DFT results

We ran PBEsol on MnCo2Ge (Fm-3m) (-1% biaxial strain in the (111) plane) and found that its theoretical band gap Eg is 0.00 eV. In the lab, unstrained MnCo2Ge (L21 Heusler, Fm-3m) shows a band gap of 0 eV (metallic, no gap).

We ran vdW-DF2 on Ba2IrO6 (Fm-3m) (+4.5% biaxial strain in the (110) plane) and found that its theoretical band gap Eg is 0.00 eV.

When LaPtPdIn2 (P4/nmm) is calculated with LDA, the theoretical band gap Eg is 0.00 eV.

When MgAg2SnTe3Se (Amm2) (Cm order with 42% unlike pairs) is calculated with PBE0, the theoretical band gap Eg is 1.20 eV.

We ran PBEsol on HfPdRuGa (F-43m) (on the lattice of HfPdNiGa) and found that its theoretical band gap Eg is 0.00 eV.

When LuOF (lutetium oxyfluoride) (R-3m) (on the lattice of TbOF) is calculated with PBEsol, the theoretical band gap Eg is 4.66 eV.

When C6H5FN2 (P-1) is calculated with DD-RSH-CAM, the theoretical band gap Eg is 6.34 eV.

We ran PBEsol on Mg2CdS2Te (Cmc21) (on the lattice of Mg2ZnS2Te) and found that its theoretical band gap Eg is 2.28 eV.

We ran rev-vdW-DF2 on ordered Hg0.75Zn0.25S0.5Se0.5 (Cmm2) (-3% uniaxial strain along [100]) and found that its theoretical band gap Eg is 0.00 eV.

We ran r2SCAN on FePd3Ni2 (Cmmm) and found that its theoretical band gap Eg is 0.00 eV.

We ran HSE06+D3 on Hf4SnS3Se7 (P3m1) and found that its theoretical band gap Eg is 0.97 eV.

When RbCN5O2 (Cc) is calculated with PBEsol, the theoretical band gap Eg is 2.79 eV.

When Ga2BiSb (P-4m2) (P-4m2 order with 17% unlike pairs) is calculated with LDA, the theoretical band gap Eg is 0.00 eV.

We ran HSE06 on SrZn2O3 (Immm) and found that its theoretical band gap Eg is 2.97 eV.

When Kr (krypton) (P6_3/mmc) is calculated with DD-r2SCANH, the theoretical band gap Eg is 12.18 eV. When Kr (Fm-3m) is measured, the optical gap is 10.17 eV (n=1 exciton in vacuum-ultraviolet absorption).

We ran WC on CsRbLi4As2 (Pmm2) and found that its theoretical band gap Eg is 0.69 eV.

We ran PBEsol on Ru6CoAu (Pm-3) and found that its theoretical band gap Eg is 0.00 eV.

When ordered Sn0.5Ge0.5Se0.5Te1.5 (Cmc2_1) is calculated with HSE06+D3(BJ), the theoretical band gap Eg is 0.00 eV.

When Ru2Al3 (I4/mmm) (+1.5% uniaxial strain along [100]) is calculated with HSEsol, the theoretical band gap Eg is 0.00 eV.

When kesterite copper zinc silicon sulfide is calculated with DD-RSH-CAM, the theoretical band gap Eg is 3.48 eV. In the lab, Cu2ZnSiS4 (wurtz-stannite, Pmn21) shows a band gap of 2.97 eV (300 K, indirect).

We ran HSEsol on Pb3YTe4 (Cmmm) and found that its theoretical band gap Eg is 0.00 eV.

We ran HSE06 on ordered Hg0.75Zn0.25S0.75Te0.25 (Pm) and found that its theoretical band gap Eg is 0.58 eV.

We ran r2SCAN0 on Cd2ZnS3 (Cc) and found that its theoretical band gap Eg is 3.46 eV.

When KCl2 (C2/m) is calculated with OFR2, the theoretical band gap Eg is 2.76 eV.